First-principles data

## CuNb (P6₃/mmc, No. 194)
PBEsol results
enthalpy of formation: 0.58 eV per atom

## Cu₂NbTi (P2/m, No. 10), (001) face, 8.8 Å thick film
r²SCAN results
remark: doubtful: it includes the strain energy of another functional's geometry
surface formation energy: 2.13 J/m2

## face-centered cubic copper, (111) face, 8.4 Å thick film
PW91 results
N(E) within ~0.2 eV of E_F: 0.343 states/eV per atom

## SnGaTe₂ (P4/mmm, No. 123)
LDA results
N(E) within ~0.4 eV of E_F: 0.493 states/eV per atom

## TiTaN2 (P-3m1)
PBE results
volume: 10.4 Å³/atom

## In₂SbBi (P4mm, No. 99), nanosheet, 1-layer-thick film
rVV10 results
remark: doubtful
WF: 4.19 eV

## In₃AlN₄ (P3m1, No. 156)
MACE-MPA-0 (machine-learned potential) results
remark: doubtful: the cell and its end members may not have kept one structure
energy of mixing ΔE_mix (reference states: AlN and InN, both in space group P63mc): 83.00 meV per atom

## Li (Im-3m)
r²SCAN results
volume: 20.9 Å³/atom
experimental value: volume 21.61 Å³/atom (293 K, diffraction)

## L12 Pt3Ni (Pm-3m), neutral Pt-on-Ni antisite, 32-atom cell
PBE results
mean radial displacement of the defect's first coordination shell (positive outward): 0.036 Å
largest host-atom relaxation distance: 0.036 Å

## TiZrHfSe₆ (R3, No. 146)
rev-vdW-DF2 results
volume: 24.3 Å³/atom

## ZnCdO₂ (R3m, No. 160), (112̄0) face, 5.1 Å thick film
PBE+D3(BJ) results
remark: doubtful: it includes the strain energy of another functional's geometry
surface formation energy: 0.93 J/m2

## SnSiO₄ (Pnc2, No. 30)
PBEsol results
calculated band gap: 2.39 eV

## delafossite copper indium oxide, (112̄0) face, 5.0 Å thick film
r²SCAN results
EA: 4.04 eV

## CO2 (P3221), (0001) surface, 4.6 Å film
GLLB-SC results
calculated band gap: 8.84 eV

## InAl2N3 (Cmc21), Hg substituting for In, 1 in 6
PBEsol results
net magnetic moment of the simulation cell (spin only): 1 Bohr magnetons
max. atomic spin moment m_s: 0.147 Bohr magnetons

## NiCo₂Si₆ (P3̄m1, No. 164)
r²SCAN results
N(E) within ~0.4 eV of E_F: 0.221 states/eV per atom